First-principles data

Formula & Symmetry & System & Theory & Remark & Result & experiment \\
\hline
Zn dopant in Al3Ga33N36 & - & - & VASP (PBE+U) & - & energy barrier for hole capture 0.0548 eV; log10 hole capture coefficient -5.03 cm³/s & - \\
tetragonal CaRbSb(001) slab & P4/nmm & - & r2SCAN+rVV10 & - & ionization energy 2.74 eV & - \\
tetragonal V4BaK2N8 & P4mm & - & r²SCAN & - & average volume per atom 15.4 Å³ per atom & - \\
tetragonal ReHf2 & I4/mmm & - & PBE & - & magnetization M 0.00 Bohr magnetons per atom & - \\
tetragonal Al4TlP3S2 & P-4m2 & - & rev-vdW-DF2 & - & magnetization M 0.00 Bohr magnetons per atom & - \\
hexagonal BiCuBa & P63/mmc & - & r2SCAN+rVV10 & - & average volume per atom 30.2 Å³ per atom & volume = 30.43 Å³/atom (diffraction) \\
cubic silver(I) selenate (Ag2SeO4) & Fd-3m & point defect H_i & r2SCAN, against HSE06's band edges & - & Hi acceptor level above the VBM 2.02 eV & - \\
monoclinic GaAgTeS & Cc & - & HSE06 & - & calculated E_gap 1.63 eV & - \\
Ir(111) at 250 °C and 100 Pa & - & - & VASP (RPBE) & counted from water less hydrogen & energy of O(ads) 1.07 eV & - \\
orthorhombic TiNaCsO3 & Cmcm & - & HSE06 & - & calculated E_gap 5.16 eV & - \\
trigonal CaHf4C3Bi2 & P-3m1 & - & r2SCAN+rVV10 & the magnetic order is undecided & magnetization M 0.09 Bohr magnetons per atom & - \\
rhombohedral sodium metabismuthate (NaBiO3) & R3c & - & r²SCAN & - & mass per unit volume 7.06 g/cm3; cohesive energy of the solid 3.61 eV/atom & NaBiO3 (R-3): density = 6.5 g/cm³ (given as relative density) \\
orthorhombic SnInRh & Fmmm & - & r²SCAN & - & magnetization M 0.00 Bohr magnetons per atom & - \\
LiAu(IO3)4 & P-1 & - & r²SCAN & - & average volume per atom 15.2 Å³ per atom & - \\
orthorhombic Ga2ScCa & Pmmn & - & PBE & - & average volume per atom 22.9 Å³ per atom & - \\
orthorhombic BiSb3Se6 & Pmn21 & - & r2SCAN+rVV10 & - & average volume per atom 27.9 Å³ per atom & - \\
cubic KRbGeF6 & F-43m & - & r2SCAN+U ΔSCF, scaled to measurement & - & estimated E_abs (Eu²⁺, lowest 4f→5d) 3.89 eV & - \\
cubic Mg2ScSm & Fm-3m & - & r²SCAN & 4f moments left out & magnetization M 0.00 Bohr magnetons per atom & - \\
WPt2 & Immm & - & r²SCAN & - & mass per unit volume 20.95 g/cm3; E_hull (compound itself excluded from the hull) -75 meV per atom; cohesive energy of the solid 6.79 eV/atom; DOS at EF 0.55 per eV per atom & - \\
hexagonal Ir3KB2(11-20) slab & P6/mmm & - & r²SCAN & - & E_vac − EF 3.97 eV & - \\
SrCa3O4 & I4/mmm & - & DD-r2SCANH with spin-orbit coupling & - & calculated E_gap 6.44 eV & - \\
tetragonal ThPd3Se4 & P42/mmc & - & r2SCAN+rVV10 & - & mass per unit volume 8.38 g/cm3; cohesive energy of the solid 4.75 eV/atom; DOS at EF 0.322 per eV per atom & - \\
Rh/Ir(111) (ε = +2%, T = 200 °C) & - & - & RPBE & - & d-band centre position Ed -1.70 eV; lowest ΔE for place exchange with the second layer 0.14 eV; ΔE for CO adsorption -1.64 eV & - \\
tetragonal NiLaSb2(101) slab & P4/nmm & no spin & r2SCAN+rVV10 & - & γ_surf 0.93 J m⁻² & - \\